Simulation summary

| Compound | Symmetry | System | Functional | Result | expt. |
|---|---|---|---|---|---|
| hexagonal Th3PN3 | P63mc | - | GGA-PBE | total magnetic moment per atom 0.00 Bohr magnetons per atom | - |
| monoclinic PdICl | Pc | - | r2SCAN with spin-orbit coupling | valley splitting at the valence band maximum (r2SCAN) 0.000 meV | - |
| cubic Rb2SnI6 | - | compare: elements | RPBE | RPBE equilibrium volume 53.50 A^3/atom; RPBE enthalpy of formation ΔH_f at 0 K -0.868 eV per atom | volume 43.36 Å³/atom (diffraction) |
| wurtzstannite Cu2ZnSiSe4 | - | - | r2SCAN+rVV10 | crystal density 5.34 g/cm^3; energy relative to competing phases 2 meV atom⁻¹; atomization energy per atom 3.67 eV per atom | density 5.25 g/cm³ (orthorhombic wurtz-stannite, calculated from X-ray cell) |
| hexagonal Lu3NS3 | P63/m | - | HSE06 hybrid DFT | calculated bandgap 2.45 eV | - |
| monoclinic BiSb3O8 | C2 | - | r2SCAN+rVV10 | atomic volume 12.7 A^3/atom | - |
| tetragonal Mn2PtAl | I4/mmm | - | r2SCAN meta-GGA | maximum atomic magnetic moment μ_max 3.80 μ_B; magnetization 0.00 T; spin polarization ratio at the Fermi energy (absolute value) 0.0 %; energy advantage of parallel spin alignment over the best alternative arrangement -62 meV per magnetic atom | - |
| monoclinic POCl2F | P21/c | - | r2SCAN+D4 | formation enthalpy -1.72 eV per atom | - |
| triclinic KGaSn2Se6 | P1 | - | HSE06 hybrid DFT | calculated min. direct gap 2.14 eV | - |
| tetragonal CeNiPd8 | P4/m | - | r2SCAN meta-GGA | atomic volume 15.7 A^3/atom | - |
| tetragonal MgAl2SiN4 | I-4 | - | r2SCAN meta-GGA | total magnetic moment per atom 0.00 Bohr magnetons per atom | - |
| orthorhombic UIrGe | Pnma | - | the Hubbard-I limit (on PBEsol, with multiplets scaled as the lanthanides' are) | f-ion valence in the Hubbard-I approximation 4; valence-band-to-f charge-transfer energy in the Hubbard-I approximation 0.5 eV | - |
| Ni2As | P-62m | - | r2SCAN meta-GGA | formation enthalpy -0.21 eV per atom | - |
| Chevrel-phase LiMo6Se8 | - | - | GGA-PBEsol | total magnetic moment per atom 0.00 Bohr magnetons per atom | - |
| rhombohedral Yb3YMg3Al | R-3m | - | r2SCAN meta-GGA | formation enthalpy -0.18 eV per atom | - |
| CuFeO(PO4) | Pnma | - | r2SCAN meta-GGA | atomic volume 10.8 A^3/atom | volume 10.77 Å³/atom (diffraction) |
| hexagonal B8Se12S3I6 | P63/m | - | HSE06 hybrid DFT | calculated min. direct gap 2.09 eV | - |
| Cs3SrTlSn3 | C2/m | - | r2SCAN meta-GGA | crystal density 4.62 g/cm^3; energy relative to competing phases 42 meV atom⁻¹; atomization energy per atom 2.38 eV per atom | - |
| MoAl2 | P6222 | - | r2SCAN meta-GGA | formation enthalpy -0.17 eV per atom | - |
| LiNi3B2 | P6222 | - | r2SCAN meta-GGA | elastic shear modulus 84 GPa; Young's modulus 220 GPa | - |
| triclinic Lu2NbO5(OH) | P1 | - | HSE06 hybrid DFT | calculated bandgap 5.05 eV | - |
| tetragonal TlCu2InSe4 | I-42m | - | r2SCAN meta-GGA | atomic volume 25.2 A^3/atom | - |
| orthorhombic HgIBr | Cmc21 | - | r2SCAN+D4 | formation enthalpy -0.45 eV per atom | - |
| ThCr2Si2-type SrCo2Si2 | I4/mmm | spin-unpolarized | r2SCAN meta-GGA | formation enthalpy -0.46 eV per atom | - |
| Ni2FeO3F | C2/m | - | r2SCAN+U+rVV10 | crystal density 5.51 g/cm^3; energy relative to competing phases 98 meV atom⁻¹ | - |
| monoclinic HgCdO2 | C2/m | - | r2SCAN meta-GGA | atomic volume 16.1 A^3/atom | volume 15.04 Å³/atom (diffraction) |
| cubic ThCoSb | F-43m | - | GGA-PBE | calculated min. direct gap 0.96 eV | - |
| cubic VMoF6 | Fm-3m | - | r2SCAN meta-GGA | calculated min. direct gap 0.44 eV | - |
| trigonal ScMnBi2 | P-3m1 | - | r2SCAN meta-GGA | total magnetic moment per atom 1.02 Bohr magnetons per atom | - |
| monoclinic NaMnF4 | C2/c | - | r2SCAN+U+rVV10 | atomic volume 12.0 A^3/atom | NaMnF4 (P21/c): volume 12.81 Å³/atom (diffraction) |
| rhombohedral LiLa2FeO6 | R-3 | - | GGA-PBE | crystal density 6.30 g/cm^3; energy relative to competing phases -64 meV atom⁻¹; atomization energy per atom 5.89 eV per atom | - |
| cubic RbAg | Pm-3m | - | GGA-PBE | atomic volume 40.5 A^3/atom | - |